First-principles data

Calculations on 1T-ZrS2 with OFR2 yield a lattice constant a of 3.658 Å and a lattice constant c of 5.976 Å. When ZrS2 (P-3m1) is measured, a = 3.68, c = 5.85 Å (CdI2 type).
With HSE06+D3, we obtain for CsCdAuS2 (Cmme) a lattice constant a of 6.468 Å, a lattice constant b of 13.784 Å and a lattice constant c of 6.004 Å. As measured, CsCdAuS2 (Cmme) has a = 6.583, b = 14.055, c = 6.037 Å (diffraction, on the paper's own axes).
With BEEF-vdW, we obtain for Ga4SnS7 (Pc, #7) a lattice constant a of 7.422 Å, a lattice constant b of 6.522 Å, a lattice constant c of 12.736 Å and a cell angle β of 105.90 degrees. Experimentally, it has a = 7.269, b = 6.361, c = 12.408 Å (293 K, X-ray diffraction, on the paper's own axes).
With r2SCAN+rVV10, we obtain for Nd3Ga3Ge2O10S3 (P-62c, #190) a lattice constant a of 10.014 Å and a lattice constant c of 7.333 Å. Measurements on it find a = 10.016, c = 7.337 Å (hexagonal, single crystal).
With vdW-DF3-opt2, we obtain for wurtz-stannite Cu2MgSiS4 a lattice constant a of 7.554 Å, a lattice constant b of 6.407 Å and a lattice constant c of 6.185 Å. In experiments on it, a = 7.563, b = 6.448, c = 6.179 Å (293 K, diffraction, on the paper's own axes).
With DFT (r2SCAN), we obtain for α-Sb5O7I a lattice constant a of 6.866 Å, a lattice constant b of 12.939 Å, a lattice constant c of 13.671 Å and a cell angle β of 121.11 degrees.
Calculations on Eu2ZnGe2OS6 (P-421m) with PBE+D3 yield a lattice constant a of 9.309 Å and a lattice constant c of 6.083 Å. In experiments on it, a = 9.397, c = 6.159 Å (powder XRD).
With optB88-vdW, we obtain for spinel-type K2Cd(CN)4 a lattice constant a of 12.787 Å. When it is measured, a = 12.84 Å (spinel).
Calculations on 2D layered perovskite Cs3Sb2I9 with LAK yield a lattice constant a of 8.567 Å and a lattice constant c of 10.606 Å. Experiment gives it a = 8.407, c = 10.399 Å (layered polymorph, 300 K, powder XRD).
Calculations on CsCl-type TlBr with LAK yield a lattice constant a of 4.089 Å. When it is measured, a = 3.97 Å (CsCl type, 298 K).
Calculations on LaV2Al20 (Fd-3m, #227) with rVV10 yield a lattice constant a of 14.591 Å. When it is measured, a = 14.622 Å (diffraction).
With DFT (PBEsol), we obtain for double perovskite Ba2MgWO6 (Fm-3m) a lattice constant a of 8.073 Å. In experiments on Ba2MgWO6 (Fm-3m), a = 8.098 Å.
With BEEF-vdW, we obtain for NaCrSi2O6 pyroxene a lattice constant a of 9.733 Å, a lattice constant b of 8.804 Å, a lattice constant c of 5.333 Å and a cell angle β of 107.56 degrees. Experimentally, it has a = 9.579, b = 8.722, c = 5.267 Å (single crystal, 297 K, single-crystal X-ray diffraction, on the paper's own axes).
Calculations on HfAu3 (Pmmn, #59) with optB86b-vdW yield a lattice constant a of 4.813 Å, a lattice constant b of 6.056 Å and a lattice constant c of 4.913 Å.
With r2SCAN+D3, we obtain for pyrite-type PtSb2 a lattice constant a of 6.468 Å. Experimentally, it has a = 6.43 Å (300 K).
Calculations on D022 TaAl3 (I4/mmm, #139) with r2SCAN+D3 yield a lattice constant a of 3.817 Å and a lattice constant c of 8.460 Å. Measurements on it find a = 3.84 Å (tI8).
With BEEF-vdW, we obtain for MnNi (P4/mmm, #123) a lattice constant a of 2.598 Å and a lattice constant c of 3.579 Å. Measurements on it find a = 2.6, c = 3.55 Å (L1_0, small primitive tetragonal cell).
Calculations on Re2Al (I4/mmm, #139) with HSEsol yield a lattice constant a of 2.971 Å and a lattice constant c of 9.441 Å. Experimentally, it has a = 2.98, c = 9.58 Å (powder).
With DFT (PBE), we obtain for YBCO (Ba2YCu3O7) a lattice constant a of 3.827 Å, a lattice constant b of 3.920 Å and a lattice constant c of 11.793 Å. Measurements on it find a = 3.814, b = 3.881, c = 11.639 Å (diffraction, on the paper's own axes).
Calculations on K3SmGa3B12S12I (P6322) with DFT (PBE) yield a lattice constant a of 13.053 Å and a lattice constant c of 9.358 Å. Experimentally, K3SmGa3B12S12I (P6322) has a = 12.921, c = 9.318 Å (293 K, diffraction).
With revTPSS, we obtain for 1T-ZrSe2 (P-3m1) a lattice constant a of 3.762 Å and a lattice constant c of 6.362 Å. When ZrSe2 (P-3m1) is measured, a = 3.798, c = 6.192 Å (hexagonal).
With rev-vdW-DF2, we obtain for Ru3Sn7 (Im-3m) a lattice constant a of 9.423 Å. In experiments on it, a = 9.351 Å (Ir3Sn7 type (D8f)).
Calculations on Ti4O7 (P-1, #2) with r2SCAN+D3 yield a lattice constant a of 5.573 Å, a lattice constant b of 6.897 Å, a lattice constant c of 7.089 Å, a cell angle α of 64.20 degrees, a cell angle β of 71.18 degrees and a cell angle γ of 74.97 degrees. Experimentally, it has a = 5.593 Å (X-ray diffraction, on the paper's own axes).
With r2SCAN+D3, we obtain for RbH2PO4 (I-42d) a lattice constant a of 7.513 Å and a lattice constant c of 7.217 Å. Experimentally, it has a = 7.608, c = 7.298 Å (H2_2).